First-principles data

1. Cs3Pb2F11 (No. 139): r²SCAN ion-clamped dielectric constant (r²SCAN) 2.12
2. bismuth sulfochloride (BiSCl) (No. 166): r²SCAN ion-clamped dielectric constant (r²SCAN) 7.20
3. Cs2SnO2 (No. 11): r²SCAN ion-clamped dielectric constant (r²SCAN) 3.86
4. thorium silicate (ThSiO4) (No. 141): r²SCAN ion-clamped dielectric constant (r²SCAN) 3.51
5. CaIF (No. 129): r²SCAN ion-clamped dielectric constant (r²SCAN) 3.40
6. K2BiF5 (Cmcm): r²SCAN ion-clamped dielectric constant (r²SCAN) 2.30
7. Ca2Al6O11 (No. 136): r²SCAN ion-clamped dielectric constant (r²SCAN) 3.25
8. Pb2ZnTeO6 (No. 225): r²SCAN ion-clamped dielectric constant (r²SCAN) 5.51
9. mazorite (barium orthophosphate): r²SCAN ion-clamped dielectric constant (r²SCAN) 3.11
10. Ag5Ga5Te6S4 (C222): r²SCAN ion-clamped dielectric constant (r²SCAN) 8.69
11. CsInO2 (No. 122): r²SCAN ion-clamped dielectric constant (r²SCAN) 3.54
12. TiGe2N4 (P-3m1): r²SCAN ion-clamped dielectric constant (r²SCAN) 7.30
13. Ti(SO3)(SO4) (No. 143): r²SCAN ion-clamped dielectric constant (r²SCAN) 3.65
14. CH2O2 (No. 33): r²SCAN ion-clamped dielectric constant (r²SCAN) 2.13
15. BaMg2Bi2 (No. 164): r²SCAN ion-clamped dielectric constant (r²SCAN) 10.54
16. Si(HPO3)2 (P-3): r²SCAN ion-clamped dielectric constant (r²SCAN) 2.68
17. matlockite (PbClF) (P4/nmm): r²SCAN ion-clamped dielectric constant (r²SCAN) 4.36
18. AgGaSnS4 (No. 82): r²SCAN ion-clamped dielectric constant (r²SCAN) 6.05
19. KMgCl3 (Pm-3m): r²SCAN ion-clamped dielectric constant (r²SCAN) 2.66
20. TaBO4 (I41/amd): r²SCAN ion-clamped dielectric constant (r²SCAN) 4.78
21. Na5C2H3Cl5 (No. 10): r²SCAN ion-clamped dielectric constant (r²SCAN) 2.42
22. spinel zinc gallate (No. 227): r²SCAN ion-clamped dielectric constant (r²SCAN) 3.85 [experiment: electronic permittivity = 3.78 (single crystal, infrared ellipsometry)]
23. ZnAlAsSe (R3m): r²SCAN ion-clamped dielectric constant (r²SCAN) 7.28
24. magnesium sulfate (MgSO4) (No. 62): r²SCAN ion-clamped dielectric constant (r²SCAN) 2.47